Calculated properties

crystal, symmetry, system, method, mean atomic volume [Å^3/atom], measured
germanium monosulfide, "P63mc, no. 186", -, rev-vdW-DF2, 25.2, GeS (Pnma): volume = 20.54 Å³/atom (diffraction)
InSe2Ta, "P-6m2, no. 187", -, PET-OMAD-S (machine-learned potential), 22.9, -
Se5Te3W4, "Cm, no. 8", -, PBE+D3(BJ), 21.6, -
AsIn2N, "P3m1, no. 156", -, SevenNet-l3i5 (machine-learned potential), 21.9, -
Si4TaTi, "F222, no. 22", pressurized to 8 GPa, PBE, 13.8, -
cubic germanium selenide, -, -, PBEsol, 21.4, GeSe (Pnma): volume = 22.91 Å³/atom (diffraction)
BaO9Ru3Sr2, "P4/mmm, no. 123", +0.5% (100) biaxial strain, MACE-MPA-0 (machine-learned potential), 12.9, -
InGaAl2Sb4, P-4m2, -, PET-OMat-S (machine-learned potential), 31.7, -